Computed values

K2HfTeO6 (space group R3) (no spin) was studied in r2SCAN, where its compression modulus equals 73 GPa.
Within r2SCAN, D023 MnPd<sub>3</sub> is found to have a ΔH<sub>f</sub> of -0.37 eV per atom.
beta-BiI was studied in r²SCAN+rVV10, where its volume equals 40.5 A^3/atom. In the lab, BiI (C2/m) shows a volume of 39.78 Å³/atom (diffraction).
A-site-ordered perovskite CaCu<sub>3</sub>Ru<sub>4</sub>O<sub>12</sub> was studied in r2SCAN, where its theoretical density equals 6.74 g/cm^3, its signed distance to the hull of all other phases (positive above) equals 6 meV atom⁻¹, its crystal binding energy relative to isolated atoms equals 4.92 eV per atom and its total density of states (TDOS) at E<sub>F</sub> equals 0.31 per eV per atom.
Within r2SCAN, NdMn7O12 (space group Im-3) is found to have a ΔH<sub>f</sub> of -2.31 eV per atom.
Within r2SCAN, CePtSb (space group F-43m) is found to have a compression modulus of 94 GPa.
Within r²SCAN+DMFT at 600 K with a fixed double counting, paramagnetic, Fe<sub>3</sub>Al (space group Fm-3m) is found to have an energy gap from paramagnetic DMFT of 0.0 eV, a highest DMFT-calculated instantaneous local moment along the quantization axis of 2.55 μ_B and a DMFT persistent local moment of 2.21 μ_B. When it is measured, the band gap is 0 eV (metallic, no gap).
Within r2SCAN, Ba3Ni7B2 (space group R-3m) is found to have a ΔH<sub>f</sub> of -0.03 eV per atom.
Sr<sub>3</sub>TiVO<sub>7</sub> (space group I4mm) was studied in r²SCAN+U, where its volume equals 12.8 A^3/atom.
Within r2SCAN, ilmenite-type CoTiO<sub>3</sub> is found to have a modulus of rigidity of 75 GPa and an E-modulus of 201 GPa.
Within r2SCAN, Sc<sub>2</sub>TeSe<sub>2</sub> (space group C2/m) is found to have a modulus of rigidity of 32 GPa and an E-modulus of 78 GPa.
Ca2Al7 (space group R-3m) was studied in r2SCAN, where its theoretical bandgap equals 0.00 eV.
RbNiAs (space group C2/m) was studied in r2SCAN, where its ΔH<sub>f</sub> equals -0.43 eV per atom.
CaSeO<sub>3</sub> (space group P2<sub>1</sub>) was studied in r2SCAN, where its compression modulus equals 23 GPa.
CaThI<sub>6</sub> (space group P-31c) was studied in HSE06, where its theoretical direct band gap equals 4.16 eV.
Within HSE06, MnPd3O8 (space group R-3m) is found to have a theoretical bandgap of 3.11 eV.
Within r²SCAN+rVV10, Ag<sub>2</sub>Ga<sub>2</sub>TeS<sub>3</sub> (space group C2) is found to have a compression modulus of 60 GPa.
Within r2SCAN, β-AgGaO<sub>2</sub> is found to have a theoretical density of 6.39 g/cm^3, a signed distance to the hull of all other phases (positive above) of 89 meV atom⁻¹ and a crystal binding energy relative to isolated atoms of 4.18 eV per atom.
Within r2SCAN, the (100) surface of V8N (space group P42/mnm) is found to have a work function of 4.75 eV.
Within r2SCAN, the (123) surface plane of Be<sub>2</sub>SnGeP<sub>4</sub> (space group I-4) (remark: may be polar) is found to have an E<sub>surf</sub> of 1.12 J/m^2.
Within the RPA on the volume (on r²SCAN's orbitals), AlSbO<sub>4</sub>·H<sub>2</sub>O (space group P-1) is found to have a V<sub>RPA</sub> of 10.32 A^3/atom.
MnAsO<sub>4</sub> (space group P2<sub>1</sub>/c) was studied in r²SCAN+U, where its magnetic moment per atom equals 0.67 Bohr magnetons per atom.
Within PBEsol, FeB-type HfSi (space group Pnma) is found to have a compression modulus of 160 GPa.
Within r2SCAN, the (332) surface plane of Ta<sub>2</sub>Be (space group I4/mcm) is found to have an E<sub>surf</sub> of 3.01 J/m^2.
Within r2SCAN, Y<sub>3</sub>Cu<sub>4</sub>Ge<sub>4</sub> (space group Immm) is found to have a modulus of rigidity of 74 GPa and an E-modulus of 180 GPa.
MgCrVO<sub>4</sub> (space group Imma) (start: r²SCAN) was studied in spin-polarised G0W0 from r²SCAN, where its G0W0 quasiparticle energy of the lowest unoccupied d level measured from E<sub>C</sub> (r2SCAN start) equals 0.00 eV.
orthorhombic MgGeN2 (space group Pna21) was studied in r²SCAN+rVV10, where its r2SCAN full-QHA average linear CTE at 300 K equals 4.2 ppm/K and its r²SCAN fraction of the positive part of CTE(300 K) compensated by modes with γ<sub>i</sub> < 0 equals 4 %.
ZnAs<sub>2</sub> (space group I4<sub>1</sub>/amd) was studied in r²SCAN+rVV10, where its theoretical bandgap equals 0.00 eV. Experiment gives ZnAs2 (P21/c) a band gap of 0.9 eV (298 K).
Zr<sub>6</sub>NiBi<sub>2</sub> (space group P-62m) was studied in r2SCAN, where its ΔH<sub>f</sub> equals -0.44 eV per atom.
The (10-14) surface of GdZnSn (space group P63/mmc) was studied in r2SCAN, where its work function equals 4.07 eV.
SrCaPt<sub>8</sub>B<sub>2</sub> (space group P6/mmm) was studied in r2SCAN, where its ΔH<sub>f</sub> equals -0.73 eV per atom.
Within r²SCANh, hexagonal Mg<sub>3</sub>BN<sub>3</sub> is found to have a ΔH<sub>f</sub> of -1.04 eV per atom.